We ran HSE06+D3 on orthorhombic Rb2P2S6 [Immm, No. 71] and found that its calculated band gap is 2.73 eV.
Experiment gives HgIBr (alloy, Cmc21) a band gap of 2.7 eV (approximate absorption edge from UV-vis diffuse reflectance). We ran hybrid DFT (HSE06) on orthorhombic HgIBr (mercury(II) bromide iodide) [Cmc2_1, No. 36] and found that its calculated band gap is 3.10 eV.
When trigonal PtPbI6 [P312, No. 149] is calculated with hybrid DFT (HSE06), the calculated band gap is 1.23 eV.
We ran DFT (r2SCAN) on tetragonal BaRaI2F2 [P4mm, No. 99] and found that its calculated band gap is 4.62 eV.
We ran hybrid DFT (HSE06) on monoclinic Hf2PtSe4S2 [C2/m, No. 12] and found that its calculated band gap is 1.44 eV.
Measurements on UO3 (Pm-3m) find a band gap of 2.17 eV (experimental value quoted from Idriss). When triclinic UO3 (uranium trioxide) [P-1, No. 2] is calculated with hybrid DFT (HSE06), the calculated band gap is 3.67 eV.
We ran HSE06+D3 on hexagonal SbCl3 (antimony trichloride) [P6_3/mmc, No. 194] and found that its calculated band gap is 3.42 eV.
When ZnAu2BrCl3 [Ima2] is calculated with TASK, the calculated band gap is 3.74 eV.
We ran hybrid DFT (HSE06) on orthorhombic BeTiO3 (beryllium titanate) [Amm2, No. 38] and found that its calculated band gap is 4.29 eV.
When monoclinic KBr3 (potassium tribromide) [C2/c, No. 15] is calculated with G0W0 with spin-orbit coupling, the calculated band gap is 4.42 eV.
We ran DFT (r2SCAN) on L21 InMnCu2 and found that its calculated band gap is 0.00 eV.
When 2H AlCu3 martensite is calculated with DFT (r2SCAN), the calculated band gap is 0.00 eV.